Computed values

TiAgZn2 (Fm-3m) by GGA-PBEsol → density of states within about 0.2 eV of the Fermi level 0.611 states/eV per atom, mean Fermi velocity 3.411 10⁵ m/s, shear modulus (Hill average) 48.63 GPa, Young's modulus (Hill average) 128.8 GPa, elastic constant C11 151.8 GPa, elastic constant C12 108.1 GPa
TlSbF6 (R-3) by HSE06 (remark: doubtful: it includes the strain energy of another functional's geometry) → formation energy -2.4 eV per atom
InGa4P2As3 (Imm2) by HSE06 → computed band gap 1.3 eV
Zr3NbGa2C2 (P3m1) by MACE-MPA-0 (machine-learned potential) → volume 16 Å³ per atom
K3TaSe3Te (Cmc21) by LDA → hole mass (harmonic mean over directions) 0.963 m_e
V4Mo3Ni (P4/mmm) by TPSS → computed band gap 0.0 eV
Mn3Si (P63/mmc), ↑↑↓ spin order by r²SCAN → density of states within about 0.2 eV of the Fermi level 0.519 states/eV per atom, spin polarisation near the Fermi level -26.81 %, largest spin moment on one atom 3.350 μB [expt.: Mn3Si (DO3, Fm-3m): ordered moment = 1.7 μB (for Mn, B site, neutron diffraction)]
GeTa4C4Sn (I-4) by GGA-PBEsol → formation energy 0.4 eV per atom
HfN (P63/mmc), -2.25% [0001] uniaxial strain, lateral dimensions fixed by HISS → computed band gap 0.0 eV [expt.: unstrained HfN (Fm-3m): band gap = 0 eV (a metal, no gap)]
CaAgSb (Pnma), (001)-plane biaxial strain: +1.5% by PET-OMAD-S (machine-learned potential) → energy relative to the unstrained cell 2.565 meV/atom, mean in-plane stress, positive in tension 1.103 GPa
ZrNb3CrN5 (Imm2) by TM → computed band gap 0.0 eV
GdNiBi2 (P4/nmm) by PBEsol+DMFT → largest lasting moment of a d shell in the paramagnet 0.080 μB, largest instantaneous moment of a d shell 0.959 μB, mass enhancement of the quasiparticles 1.202
TiTa2Mo5 (I4/mmm), +1.6% uniaxial strain parallel to [110] by r²SCAN → lattice constant a 6.395 Å, lattice constant c 6.363 Å, density 11.36 g/cm³, mean distance to the nearest neighbour 2.741 Å, shortest distance from Mo to its first shell of neighbours 2.741 Å, longest distance from Mo to its first shell of neighbours 2.788 Å
La2PdPtAu2Al4 (Amm2) by GGA-PBEsol → formation energy -0.9 eV per atom
Sb4Te3 (R-3m), (0001)-plane biaxial strain: -0.75% by LDA → computed band gap 0.0 eV
Sr4MgS5 (I4/mmm) by HSE06 → computed band gap 3.2 eV
TlPbGeO3F (P-6m2), under 10 GPa by LDA → volume 16 Å³ per atom
CdAl2B6 (P6/mmm) by SG4 → density of states within about 0.2 eV of the Fermi level 0.103 states/eV per atom
TaNb2Cr2N5 (Imm2), under 5 GPa by r²SCAN → density of states within about 0.2 eV of the Fermi level 0.402 states/eV per atom, spin polarisation near the Fermi level 1.74 %, largest spin moment on one atom 2.553 μB
Y3Tl (Pm-3m), (111)-plane biaxial strain: +1.5% by LDA (remark: without LO-TO splitting) → highest zone-center phonon frequency 176 cm⁻¹
TlCdF3 (Pm-3m) by HSE06+BSE → median energy of the optical transitions 7.299 eV
Ba2SnTe3 (C2/c) by GGA-PBEsol → volume 39 Å³ per atom
CrP2 (P63/mmc) by mBEEF → formation energy -0.2 eV per atom
Mg4RhPd2Ag (R-3m), -1.5% biaxial strain in the (11-20) plane by GGA-PBEsol → density of states within about 0.2 eV of the Fermi level 0.414 states/eV per atom, energy relative to the unstrained cell 4.156 meV/atom, mean in-plane stress, positive in tension -2.873 GPa
D88 Mn5Ge3, (0001)-plane biaxial strain: +2.4% by LDA → net magnetic moment 1.5 μB per atom [expt.: unstrained Mn5Ge3 (Mn5Si3 type, P63/mcm): saturation moment per atom = 1.56 μB]
Cu, +3% uniaxial strain parallel to [001] by GFN1-xTB (tight binding) → volume 14 Å³ per atom [expt.: unstrained Cu (Fm-3m): volume = 11.81 Å³/atom (diffraction)]
MgCdZn4Se6 (P3m1) by r²SCAN → volume 24 Å³ per atom
CdSnO2 (I-42d) by r²SCAN → formation energy -1.0 eV per atom
CaLa2ZrO6 (R-3) by GGA-PBEsol → onset of strong absorption (10 per μm) 4.590 eV, reflectance at 589 nm 15.12 %, refractive index at 589 nm 2.272, extinction coefficient at 589 nm 0.000, refractive index at 193 nm 2.190, extinction coefficient at 193 nm 1.215
bromoform (CHBr3) (P63), under 3 GPa by rVV10 → volume 20 Å³ per atom
Ba3ZnS4 (R-3c) by DD-PBE0 → computed band gap 3.1 eV
Ba3Cr2O8 (R-3m) by GGA-PBEsol → computed band gap 0.0 eV